FeGeO3 clinopyroxene (C2/c): theory against experiment

### Volume
| source | value | notes |
|---|---|---|
| DFT (r2SCAN) | 11.32 Å³/atom | calculated |
| r2SCAN+U | 11.48 Å³/atom | calculated |
| PBE+U | 11.93 Å³/atom | calculated |
| hybrid DFT (HSE06) | 11.52 Å³/atom | calculated |
| PET-OMat-S (machine-learned potential) | 11.92 Å³/atom | calculated |
| DFT-PBEsol | 11.01 Å³/atom | calculated |
| lab | 11.36 Å³/atom | diffraction |
| lab | 11.36 Å³/atom | diffraction |
| lab | 11.36 Å³/atom | diffraction |
| lab | 11.36 Å³/atom | diffraction |

### Néel temperature
| source | value | notes |
|---|---|---|
| r2SCAN+U | 27 K | calculated |
| lab | 45 K | roughly, by neutron diffraction, on a powder |
| lab | 51 K | clinopyroxene, upper transition; second antiferromagnetic transition at 14 K, magnetic susceptibility |